DFT results

Crystal	Space group	System	Functional	Result	expt.
CoInO3	R3c	no spin	r²SCAN+U	calculated minimum direct band gap 1.89 eV	-
TlNbO3 (thallium niobate)	R3m	-	HSE06 hybrid DFT	calculated minimum direct band gap 2.26 eV	-
GeS (germanium monosulfide)	R3m	-	r2SCAN meta-GGA	calculated minimum direct band gap 2.51 eV	GeS (Pnma): smallest direct gap 1.59 eV (single crystal, 295 K, photoreflectance)
Ba8Bi2P3I	C2	-	r²SCANh	calculated minimum direct band gap 1.79 eV; calculated density 5.30 g/cm^3	-
TlFeSe2	I-4m2	-	HSE06 hybrid DFT	calculated minimum direct band gap 1.54 eV	-
Cs2UO4 (cesium uranate)	I4/mmm	-	HSE06 hybrid DFT	calculated minimum direct band gap 3.80 eV	-
K2NaBAs2	Immm	-	HSE06 hybrid DFT	calculated minimum direct band gap 1.86 eV	-
Rb3NaF4	R-3m	-	HSE06 hybrid DFT	calculated minimum direct band gap 7.71 eV	-
CsGaH4	Imm2	-	HSE06 hybrid DFT	calculated minimum direct band gap 6.02 eV	-
Si3P2	P3m1	-	r2SCAN meta-GGA	calculated minimum direct band gap 2.00 eV	-
PdSiS	Pca2_1	-	HSE06 hybrid DFT	calculated minimum direct band gap 1.32 eV	-
Cs2PdCl4F	Cmmm	-	HSE06 hybrid DFT	calculated minimum direct band gap 1.57 eV	-